Computed values

formula	symmetry	system	observed	theory	remark	result
CoPt2Ni	No. 12	-	-	PBEsol	-	near-Fermi-level density of states (DOS, window half-width ≈ 0.4 eV) 1.331 states/eV per atom; spin polarisation of the electronic states near the Fermi level -54.08 %; ω_max(Γ) of the simulation cell 247.3 cm^-1; largest atomic spin magnetic moment 1.915 Bohr magnetons
MgCN2	P63/mmc	+1.5% shear strain between [1-100] and [11-20]	-	r2SCAN	-	min. optical phonon freq. at Γ (imag. as negative) 35.17 cm^-1; κ_l,avg (300 K) 22.08 W m⁻¹ K⁻¹; phonon thermal conductivity κ_ph in the plane normal to c at room temperature 22.83 W m⁻¹ K⁻¹; average lattice thermal conductivity of the isotopically pure crystal at room temperature 22.78 W m⁻¹ K⁻¹
Y6BiO12	No. 148	-	-	HSE12s	-	V/N 13.7 Å^3/atom
KTlPb2Cl6	No. 146	-	-	AM05	-	ΔE_f -1.25 eV/atom
Mg2ZnSSeTe	C2	-	-	optB88-vdW	doubtful: it includes the strain energy of another functional's geometry	energy of mixing ΔE_mix (reference states: Mg3SSeTe and Zn3SSeTe, both in space group Imm2) -4.960 meV atom⁻¹
Cs5F4Cl	No. 12	under +1.12% shear between [100] and [010]	-	r2SCAN	-	min. optical phonon freq. at Γ (imag. as negative) 34.03 cm^-1; mean high-frequency relative permittivity 2.309; isotropically averaged refractive index n(λ → ∞) 1.520
RbBeP	No. 194	-	-	sX-LDA	-	calculated bandgap 1.11 eV
SnPS3	No. 148	-	-	CAM-B3LYP	-	calculated bandgap 4.71 eV
ceria (CeO2)	No. 225	-0.8% equibiaxial strain in (001)	unstrained CeO2 (cubic fluorite, Fm-3m): smallest direct gap 3.27 eV (powder, UV-vis absorption)	PBEsol	-	calculated direct band gap 2.079 eV
TiSnPtS6	R3	+2.4% biaxial strain in the (0001) plane	-	rVV10	-	direction-averaged in-plane stress σ_ip (positive for tension) 2.693 GPa
Ru2O3	Immm	-	-	GFN1-xTB (tight binding)	-	min. optical phonon freq. at Γ (imag. as negative) -207.2 cm^-1
rocksaline MgMoN2	-	+1.5% equibiaxial strain in (10-10)	-	PET-OMAD-S (machine-learned potential)	-	strain-induced change in total energy 7.412 meV atom⁻¹; direction-averaged in-plane stress σ_ip (positive for tension) 7.951 GPa